First-principles data

Task: estimate the PBE result for BiP₄TaO₁₀ (space group Pc).
Answer: average electron effective mass 1.84 m0

Task: estimate the AM05 result for CsCl-type RuAl.
Answer: second-order elastic constant C44 142.9 GPa, Poisson's ratio (Voigt–Reuss–Hill average) 0.274, polycrystalline P-wave velocity 6.868 km s⁻¹, polycrystalline transverse sound velocity 3.834 km s⁻¹ and Debye temperature derived from elastic moduli 538.3 K
As measured, it has a Poisson's ratio of 0.28 (polycrystal, experimental column of Table 8).

Q: What does LDA give for a 2D form of zirconium tin selenide (ZrSnSe₄) (isotropic in-plane strain of +1.6%)?
A: The average nearest-neighbor distance is 2.680 Å, the geometric thickness (center to center of the outermost atoms) is 3.127 Å, the shortest bond length from Sn to its first coordination sphere is 2.692 Å and the distance from Sn to its farthest first-shell neighbor is 2.776 Å.

Task: estimate the MACE-MPA-0 (machine-learned potential) result for zinc hafnium titanium oxide (Zn₂HfTiO₆) (space group C2/m).
Answer: bulk modulus 136 GPa

Task: estimate the MS2 result for ordered Cs₀.₅Li₁.₅S (space group P3̄m1).
Answer: formation enthalpy -1.11 eV per atom

Task: estimate the PBE+D3(BJ) result for ordered InSe₀.₅S₀.₅ (space group P6₃mc) (under 1 GPa).
Answer: dilatation ΔV/V -3.212 %

Q: What does PBEsol give for CdZnTe2 (space group P3m1) (remark: without LO-TO splitting)?
A: The highest-frequency Γ mode without LO–TO splitting is 176 cm⁻¹.

Task: estimate the PBE result for lithium gold fluoride (Li₄AuF₅) (space group R3̄m).
Answer: formation enthalpy -2.43 eV per atom

Task: estimate the PBEsol result for the Au-Ag-Sn compound AuAg₂Sn₃ (space group Fmm2) (under uniaxial strain of -1% in the [100] direction).
Answer: density of states N(E) averaged over approximately E_F ± 0.2 eV 0.345 states/eV per atom, ΔE vs. the undeformed cell 0.668 meV per atom and uniaxial tensile stress (negative in compression) -0.946 GPa

Task: estimate the PBEsol result for B1 RbH (+0.75% isotropic strain within the (001) plane).
Answer: calculated bandgap 2.70 eV
Experimentally, unstrained RbH (Fm-3m) has an optical gap of 4.91 eV (at an unstated temperature, by optical transmission).

Q: What does PBEsol give for tungsten aluminum boride (WAl₂B₂) (space group Imm2)?
A: The formation enthalpy is 0.12 eV per atom.

Q: What does LDA give for the Pd-Au-Ag-In compound PdAuAgIn (space group F4̄3m) (-1.5% isotropic strain within the (111) plane)?
A: The density of states N(E) averaged over approximately E_F ± 0.2 eV is 0.308 states/eV per atom, the avg. Fermi velocity v_F is 11.84 10⁵ m/s, the ΔE vs. the undeformed cell is 6.959 meV per atom and the direction-averaged in-plane stress σ_ip (positive for tension) is -4.415 GPa.